DFT results

Formula, Space group, System, Theory, Remark, Result, experimental value
AgLa2Y, P4mm, -, TPSS, doubtful: it includes the strain energy of another functional's geometry, heat of formation -0.1 eV atom⁻¹, -
Sr2ZnO2Br2, C2/m, under biaxial strain of +0.5% in the (100) plane, r2SCAN+D3(BJ)-ATM, -, average high-frequency dielectric constant 3.487; mean long-wavelength refractive index 1.867, -
Zr4Cu, I4/mmm, -, MACE-MPA-0 (machine-learned potential), without LO-TO splitting, maximum zone-center phonon frequency (no LO-TO splitting) 160 1/cm, -
fergusonite YNbO4, C2/c, -, r²SCAN, -, volume per atom 12 Å3/atom, volume 12.36 Å³/atom (diffraction)
RbHgGaF6, P312, -, GGA-PBEsol, -, static dielectric constant 7, -
ordered HgSi0.25Ge0.75Te, P3m1, -, GGA-PBEsol, without LO-TO splitting, maximum zone-center phonon frequency (no LO-TO splitting) 227 1/cm, -
rock-salt ZrC, -, -, MS-PBEl, -, volume per atom 13 Å3/atom, "volume 12.98 Å³/atom (298 K, diffraction)"
In3Sb2, P-3m1, -, GGA-PBEsol, -, basal-plane ρe-ph at 300 K 39.74 μΩ·cm; 300 K lattice-scattering resistivity along c 74.00 μΩ·cm; electron-phonon interaction constant lambda 0.819; electron mean free path (EMFP) at 300 K 4.472 nm, -
ordered Mg0.75Hg0.25S, Cmmm, "[100], [010] shear strain component = +1.8%", SevenNet-l3i5 (machine-learned potential), -, softest optical mode frequency at q = 0 (negative if unstable) 56.86 1/cm, -
Ga2Al3P4As, Imm2, -, GGA-PBEsol, without LO-TO splitting, maximum zone-center phonon frequency (no LO-TO splitting) 457 1/cm, -
Pb3Ge2Sn, Imm2, -, HISS, -, volume per atom 33 Å3/atom, -
MnFeSi8, Cmmm, -, GGA-PBEsol, -, softest optical mode frequency at q = 0 (negative if unstable) 133.4 1/cm, -